Simulation summary

| Crystal | Space group | Case | Theory | Remark | Result | experiment |
|---|---|---|---|---|---|---|
| tin disulfide (SnS2) | - | two-dimensional (2D) nanosheet, uniaxial strain of -0.8% parallel to the shortest primitive vector | DFT (PBEsol) | - | strain-induced change in total energy 0.667 meV/atom; σ2D (uniaxial, tensile positive) -0.586 N/m | - |
| Ge2Ni2Sr | I4/mmm | - | DFT (LDA) | - | formation enthalpy -0.55 eV/atom | - |
| Ga2SSe | - | two-dimensional (2D) nanosheet, biaxial strain ε∥ = +3% | PET-OMAD-S (machine-learned potential) | - | strain-induced change in total energy 14.51 meV/atom; mean normal membrane stress (tension positive) 2.555 N/m | - |
| Al2Ga6NP7 | Pm | (100)-plane biaxial strain: +1.6% | DFT (PBE) | - | lattice constant a 9.283 Å; cell length b 3.879 Å; c-axis length 9.479 Å; density 3.655 g cm⁻³; average nearest-neighbour interatomic distance 2.292 Å; shortest center-to-vertex distance in the P coordination polyhedron 2.350 Å | - |
| Ge2SiSn | P-4m2 | under uniaxial strain of +3.6% in the [001] direction, other dimensions fixed | DFT (r2SCAN) | - | frequency of the lowest Γ-point optical mode (negative values denote imaginary frequencies) 51.22 cm^-1 | - |
| ReMnAl2Si2 | P-4m2 | - | PET-OMat-S (machine-learned potential) | not the ground state; without LO-TO splitting | maximum zone-center phonon frequency (no LO-TO splitting) 444 cm^-1 | - |
| Hf3N4Ti3 | R32 | - | DFT (PBEsol) | - | formation enthalpy -1.60 eV/atom | - |
| Ca5Si3 | I4/mcm | - | DFT (r2SCAN) | doubtful: it includes the strain energy of another functional's geometry | formation enthalpy -0.55 eV/atom | formation enthalpy -442 kJ/mol (give or take 0.036, at 298 K, from vapour pressures by Knudsen effusion) |
| N2OTi2 | Cc | (001) in-plane biaxial strain of -3.6%, no out-of-plane cell relaxation | DFT (PBE) | - | average nearest-neighbour interatomic distance 1.859 Å; shortest center-to-vertex distance in the N coordination polyhedron 1.832 Å; largest N–ligand distance in the first coordination shell 2.231 Å | - |
| GePbSn2 | Pmm2 | - | DFT (PBEsol) | - | formation enthalpy 0.14 eV/atom | - |
| KGe3P3 | Pmc21 | - | SevenNet-l3i5 (machine-learned potential) | - | bulk modulus B 17 GPa | - |
| Al4AuMn | I422 | +1.5% strain applied along the [001] axis | DFT (PBE) | - | average volume per atom 16.5 Å3/atom | - |
| Al2C4Cr3Ti3 | P3m1 | - | DFT (PBE) | - | magnetic moment 0.27 μ_B/atom | - |
| Nb2SSe3 | - | two-dimensional (2D) nanosheet | DFT (PBEsol) | - | calculated Eg 0.00 eV | - |
| Fe5NiO8 | F-43m | - | SevenNet-l3i5 (machine-learned potential) | - | frequency of the lowest Γ-point optical mode (negative values denote imaginary frequencies) 84.70 cm^-1 | - |
| Se2TeZn3 | P-3m1 | - | SCAN | - | D(E) averaged from about 0.2 eV below to about 0.2 eV above EF 0.213 states/eV per atom | - |
| α-gallium | - | +0.8% strain applied along the [010] axis | DFT (PBEsol) | - | largest Ga–ligand distance in the first coordination shell 2.773 Å; average strain perpendicular to the loading direction -0.170 % | - |
| Ge4SSe2Te | Pm | +2% uniaxial strain along [100], other dimensions held | PBE0@PBE | - | calculated Eg^dir 1.872 eV | - |
| Al2InO6Sc | Imm2 | - | SevenNet-l3i5 (machine-learned potential) | without LO-TO splitting | maximum zone-center phonon frequency (no LO-TO splitting) 712 cm^-1 | - |
| zinc-blende CdS | F-43m | - | GW (G0W0@LDA) | - | calculated Eg^dir 1.992 eV | band gap 2.42 eV (sphalerite, 298 K) |
| RuNiSi4 | R-3m | - | MACE-MPA-0 (machine-learned potential) | - | formation enthalpy -0.33 eV/atom | - |
| InGaS2 | - | sheet | DFT (LDA) | doubtful | ionization potential (IP) 6.74 eV | - |
| BaO9Sn3Sr2 | P4/mmm | - | optB88-vdW | - | calculated Eg 0.89 eV | - |
| TiMoCo4 | F-43m | - | DFT (LDA) | - | magnetic moment 0.00 μ_B/atom | - |
| As12Fe2Nb | C2/c | - | DFT (PBE) | - | formation enthalpy -0.17 eV/atom | - |
| Cl2FeGaO2 | - | two-dimensional (2D) nanosheet | HSEsol | not the ground state | magnetic moment 0.83 μ_B/atom | - |
| trigonal Te | P3121 | -1% biaxial strain in the (0001) plane | r²SCAN+D4 | - | strain-induced change in total energy 0.606 meV/atom; average in-plane normal stress (+ tensile, − compressive) -0.259 GPa | - |
| BiSbSnTe4 | - | two-dimensional (2D) nanosheet | PET-OMat-S (machine-learned potential) | - | average in-plane Young's modulus of the sheet 54.48 N/m | - |
| Cs2NiF6 | Fm-3m | - | DFT (PBE) | - | density 3.889 g cm⁻³; average nearest-neighbour interatomic distance 2.133 Å; lattice constant a 9.081 Å; mean distance d_avg of the 12 nearest atoms from the Cs site 3.243 Å | a = 8.92 Å (cubic) |
| As3La4 | I-43d | - | PET-OMat-S (machine-learned potential) | - | formation enthalpy -1.33 eV/atom | - |
| C2Ge2PbSi3 | Amm2 | - | DFT (r2SCAN) | - | D(E) averaged from about 0.2 eV below to about 0.2 eV above EF 0.225 states/eV per atom | - |
| AgCu2Ni | P2/m | - | EAM (force field) | - | average volume per atom 13.3 Å3/atom | - |